formula & space group & case & theory & remark & result & experimental value \\
\hline
MgPdGa(010) slab & Pnma, orthorhombic & 4.2 Å film & GAM & doubtful: it includes the strain energy of another functional's geometry & surface energy σ 1.03 J m⁻² & - \\
SrPd4Si2 & P42/mnm & (001) surface, 9.4 Å film & HSE12s & doubtful: it includes the strain energy of another functional's geometry & surface energy σ 1.33 J m⁻² & - \\
InGaPSb & P3m1 & (11-20) surface, 8.4 Å film & GGA-PBEsol & - & calculated energy band gap 0.93 eV & - \\
NbW$_2$MoCo$_8$ & P-4m2, tetragonal & substitutional vanadium on the W site, 1 in 4 & r²SCAN & - & a-axis length 4.724 angstrom; lattice constant c 6.690 angstrom; average distance from the impurity site to the 16 nearest atoms 2.800 angstrom; volume change per atom -0.482 % & - \\
Sr$_2$Au$_2$Bi & P4/mbm, tetragonal & - & GGA-PBEsol & - & enthalpy of formation -0.73 eV per atom & - \\
ordered Sn$_{0.25}$Ge$_{0.75}$Se$_{0.75}$Te$_{0.25}$ & Cm, monoclinic & - & GGA-PBEsol & - & cell volume per atom 24.1 Å³/atom & - \\
Ta$_3$Mo & - & slab cut parallel to the (100) plane, about 9 Å thick ({110} on the underlying cubic axes), with V for the outermost Mo & r²SCAN & - & work function φ 4.85 eV & - \\
chalcopyrite CuAlTe$_2$ & - & substitutional Fe on the Cu site (FeCu), 1 in 8 & HSE & - & calculated largest gap near E$_F$ 1.777 eV; calculated occupied-unoccupied gap 1.777 eV; total spin magnetic moment of the cell 3 Bohr magnetons; highest spin magnetic moment among all atomic sites 2.812 Bohr magnetons & undoped CuAlTe2 (I-42d): band gap 2.06 eV (approximate) \\
Ga$_2$Al$_2$N$_3$As & Cm, monoclinic & neutral Al-on-Ga antisite (AlGa) (site 4 of 4), 32-atom cell & HSE & - & electronic DOS in a window of about ±0.4 eV centered on the Fermi energy 0.031 states/eV per atom & - \\
ordered Mg$_{0.25}$Cd$_{0.75}$S$_{0.5}$Te$_{0.5}$(010) slab & Cm, monoclinic & 4.3 Å film & HSE & - & calculated E$_g$ (direct) 3.200 eV & - \\
In7AlAs3Sb5 & P3m1 & - & r2SCAN+D4 & - & calculated occupied-unoccupied gap 0.000 eV & - \\
Fe3Sn & - & (10-10) film, about 9 Å thick, with Pb for the outermost Sn & GGA-PBEsol & - & work function φ 4.40 eV & - \\
ordered PtSe$_{1.8}$Te$_{0.2}$ & Cm, monoclinic & free-standing 2D crystal, 1 layer & HSE06+D3(BJ) & doubtful & EA 4.25 eV & - \\
In5As3S3 & Pm & neutral In vacancy (next to 3 As and 1 S), 33-atom cell & TASK & doubtful: the moment doesn't fit the electron count, so bands are partly filled on this k-mesh & total spin magnetic moment of the cell 0.667 Bohr magnetons; highest spin magnetic moment among all atomic sites 0.126 Bohr magnetons & - \\
WSnS2Se2 & P-6m2 & Pb substituting for Sn, 1 in 4 & rVV10 & - & energy of substitution 0.39 eV & - \\
CsRbZn2P2 & P-3m1 & Ba substituting for Cs, 1 in 4 & rev-vdW-DF2 & doubtful & total spin magnetic moment of the cell 0.202 Bohr magnetons; highest spin magnetic moment among all atomic sites 0.014 Bohr magnetons & - \\
ordered Sr$_{0.8}$Ca$_{0.2}$Te & I4/mmm, tetragonal & - & HSE & - & calculated E$_g$ (direct) 2.493 eV & - \\
LiSrP & P6$_3$/mmc, hexagonal & neutral P vacancy (VP), 24-atom cell & SOGGA & doubtful: the moment doesn't fit the electron count, so bands are partly filled on this k-mesh & total spin magnetic moment of the cell 0.775 Bohr magnetons; highest spin magnetic moment among all atomic sites 0.024 Bohr magnetons & - \\
K$_2$Pd$_3$Te$_4$(001) slab & Fmmm, orthorhombic & 13.5 Å film & GGA-PBEsol & - & calculated energy band gap 0.38 eV & - \\
Ag$_2$CdSiS$_4$ & Pmn2$_1$, orthorhombic & substitutional Bi on the S site (BiS) (site 1 of 3), 1 in 16 & HSE & - & calculated largest gap near E$_F$ 0.816 eV; calculated occupied-unoccupied gap 0.816 eV; total spin magnetic moment of the cell 1 Bohr magnetons; highest spin magnetic moment among all atomic sites 0.264 Bohr magnetons & undoped Ag2CdSiS4 (Pmn21): band gap 2.56 eV (powder, diffuse reflectance) \\
Ta$_3$W$_2$Mo(110) slab & P4/mmm, tetragonal & 9.1 Å film & r²SCAN & - & work function φ 4.79 eV & - \\
Hf4SnSe9Te & Cm & neutral Sn-on-Hf antisite (site 1 of 4), 30-atom cell & r2SCAN+D3(BJ) & - & average outward breathing displacement of the defect's nearest neighbours 0.051 angstrom; maximum host-atom displacement 0.080 angstrom & - \\
Mg$_3$Y$_2$Au$_4$(10-10) slab & P-3m1, trigonal & 4.1 Å film & r2SCAN+D3(BJ) & - & surface energy σ 1.32 J m⁻² & - \\
Si8C7Ge & Amm2 & - & CAM-B3LYP & - & calculated largest gap near E$_F$ 3.924 eV; calculated occupied-unoccupied gap 3.924 eV & - \\
Na$_2$B$_2$Se$_7$ & P-1, triclinic & neutral B vacancy (VB), 44-atom cell, from the pure elements & vdW-DF2 & doubtful: it includes the strain energy of another functional's geometry & formation energy E$_f$ 1.76 eV & - \\
FeCo$_7$(11-20) slab & P-6m2, hexagonal & 6.1 Å film & r²SCAN & doubtful: the cells may differ in a second way, such as a distortion that only some of them made, so their differences needn't come from the stated change & surface energy σ 2.33 J m⁻² & - \\
Ca2MnTaO6 & P21/m & neutral Ta vacancy, 40-atom cell & HSE & - & calculated largest gap near E$_F$ 0.849 eV; calculated occupied-unoccupied gap 0.659 eV; total spin magnetic moment of the cell 11 Bohr magnetons; highest spin magnetic moment among all atomic sites 2.992 Bohr magnetons & - \\
La$_3$RhSe$_2$ & - & slab cut parallel to the (001) plane, about 9 Å thick (on the ordered crystal's own axes), with S for the outermost Se & HSE & - & electronic DOS in a window of about ±0.2 eV centered on the Fermi energy 0.413 states/eV per atom & - \\
In2Ga3P2Sb3 & Cm & neutral Ga-on-In antisite (next to 2 P and 2 Sb), 30-atom cell, from the pure elements & r2SCAN+D3(BJ)+SOC & - & formation energy E$_f$ 0.03 eV & - \\
Ba2PoMnO6 & Fm-3m & (110) surface, 5.8 Å film & GGA-PBEsol & not the ground state & VBM depth below vacuum 4.09 eV & - \\
NbW$_2$CN$_2$ & Amm2, orthorhombic & substitutional O on the N site (ON) (next to 2 Nb and 4 W), 10% O & WC & - & electronic DOS in a window of about ±0.4 eV centered on the Fermi energy 0.352 states/eV per atom & - \\
Zr$_5$Ni$_2$ & C2/c, monoclinic & - & GGA-PBEsol & - & incompressibility 109 GPa & - \\